At the r2SCAN+U+rVV10 level, Ag2CuO6Se2 in C2/m shows a V/N of 14.7 A^3/atom.
At the r²SCAN level, VGe2 in Fddd shows a V/N of 14.7 A^3/atom.
In the lab, CsSe3TmZn (Cmcm) shows a volume of 29.27 Å³/atom (153 K, diffraction). At the r2SCAN+rVV10 level, CsSe3TmZn in Cmcm shows a V/N of 28.9 A^3/atom.
As measured, FeAl (Pm-3m) has a volume of 12.32 Å³/atom (diffraction). At the r²SCAN level, FeAl in Cmmm shows a V/N of 12.8 A^3/atom.
At the r²SCAN level, Al5Co4Nb in P4/mmm shows a V/N of 12.4 A^3/atom.
According to r²SCAN, GeLa2Ni4P3 in P4mm has a V/N of 15.9 A^3/atom.
According to r²SCAN, AgAlSr6 in I4/mmm has a V/N of 42.8 A^3/atom.
At the r²SCAN level, Ca3Ge4Ru4 in I-43m shows a V/N of 19.6 A^3/atom.